Cs3GaP2 (C2/c) by PBE -> V/N 47.1 Å³ per atom [experiment: Cs3GaP2 (P21/c): volume 37.64 Å³/atom (diffraction)]
B2 RhAl (Pm-3m) by r2SCAN+rVV10 -> V/N 13.1 Å³ per atom
CuIn2Al3O8 (Cm), -0.8% biaxial strain in the (001) plane by PBE -> lattice parameter a 16.97 Å, unit-cell parameter b 3.244 Å, c 5.792 Å, density ρ 5.255 g cm⁻³, mean distance to the closest neighbouring atom 1.898 Å, shortest center-to-vertex distance in the In coordination polyhedron 2.137 Å
Al3P2As (I-4m2) by PBEsol (remark: doubtful) -> effective mass of electrons 0.32 m0